First-principles data

* monoclinic In$_{7}$GaAs$_{4}$Bi$_{4}$ (#6), +1% uniaxial strain along [010]: DFT-r2SCAN E$_{strained}$ − E$_{unstrained}$ 0.559 meV per atom, σ$_{uniaxial}$ (tensile > 0) 0.573 GPa
* C10H10F4N2Zn (P21/c): DFT (LDA) (remark: doubtful: it includes the strain energy of another functional's geometry) formation energy from the elements -0.58 eV atom⁻¹
* tetragonal Ta$_{2}$CrAg (#123): vdW-DF3-opt2 V/N 16.2 Å³/atom
* Mn4CuGaC2 (P-6m2): MACE-MPA-0 (machine-learned potential) formation energy from the elements -0.10 eV atom⁻¹
* rhombohedral AgNi$_{2}$Sn$_{4}$ (#166): DFT-r2SCAN (remark: doubtful) DOS within ~0.2 eV of E$_{F}$ 0.324 states/eV per atom
* monoclinic MoSn$_{2}$S$_{4}$Se$_{2}$ (#12), -2% biaxial strain in the (001) plane: r2SCAN+rVV10 V/N 22.5 Å³/atom
* KMg4PAs2 (P4/mmm): DFT (LDA) m$_{h}$* (harmonic average over directions) 0.632 m₀
* SrCaP4 (C2): DFT-HSE06 (remark: doubtful: the k-mesh, or the interpolation on it, may be too coarse) DOS within ~0.2 eV of E$_{F}$ 0.164 states/eV per atom
* monoclinic Cu$_{2}$SiSe$_{3}$ (#9), +1.5% biaxial strain in the (010) plane: DFT-HSE06 theoretical lowest direct bandgap 1.332 eV
* tetragonal InAl$_{4}$P$_{4}$As (#82): DFT-HSE06 formation energy from the elements -0.63 eV atom⁻¹
* trigonal BaLuP$_{2}$O$_{8}$ (#164), +2% biaxial strain in the (0001) plane: BEEF-vdW V/N 16.7 Å³/atom
* trigonal VW$_{2}$Se$_{4}$Te$_{2}$ (#156), on the lattice of TaW2Se4Te2: DFT-r2SCAN theoretical bandgap energy 0.00 eV
* Cd4SnSiO8 (P2/m), at 1.5 GPa: HSE06@PBE theoretical bandgap energy 2.23 eV
* CuAg3V4O12 (Immm), +3% biaxial strain in the (001) plane: mBEEF (remark: doubtful: the average over energy may be far from the value at the Fermi level itself, and can even change the other way) DOS within ~0.4 eV of E$_{F}$ 0.373 states/eV per atom
* rhombohedral MgCd$_{2}$ZnTe$_{4}$ (#160), R3m order with 30% unlike pairs: DFT-HSE06 theoretical bandgap energy 1.79 eV
* monoclinic CaAu$_{2}$GeS$_{2}$Se$_{2}$ (#5), +1.2% biaxial strain in the (100) plane: vdW-DF-cx theoretical lowest direct bandgap 1.385 eV
* trigonal AgIrS$_{2}$ (#164): MACE-MPA-0+D3(BJ) (machine-learned potential) lowest ω$_{opt}$(Γ) (< 0 if imaginary) 19.70 cm^-1
* monoclinic MgCr$_{2}$Cl$_{6}$ (#12): r2SCAN+rVV10 max. atomic spin moment m$_{s}$ 3.581 μ_B
* tetragonal MgZn$_{2}$HgSe$_{4}$ (#82): TM (remark: doubtful: it includes the strain energy of another functional's geometry) formation energy from the elements -0.64 eV atom⁻¹
* In5P3As2 (C2): B1WC theoretical bandgap energy 0.91 eV; vs experimental value: In5P3As2 (alloy, F-43m): band gap 0.93 eV (film, 4 K, photoluminescence)
* orthorhombic Ba$_{2}$CaAs$_{2}$ (#72): PET-OMAD-S (machine-learned potential) V/N 34.7 Å³/atom
* rhombohedral CaLa$_{2}$GeO$_{6}$ (#148): DFT-HSE06 C$_{33}$ 216.6 GPa, C$_{44}$ 45.23 GPa, ν$_{VRH}$ 0.311, longitudinal wave speed c$_{L}$ in a polycrystal 5.703 km/s, polycrystalline shear wave velocity 2.986 km/s, Debye temperature Θ$_{D}$ from the average sound velocity 421.7 K
* C₁₀H₁₂Cl₂AgN₄O₂ (P1̄), at 1.5 GPa: SOGGA (remark: doubtful: the average over energy may be far from the value at the Fermi level itself, and can even change the other way) DOS within ~0.4 eV of E$_{F}$ 0.087 states/eV per atom
* Ba2Mg4Ni2ZnCd (P4mm): r2SCAN+rVV10 formation energy from the elements -0.03 eV atom⁻¹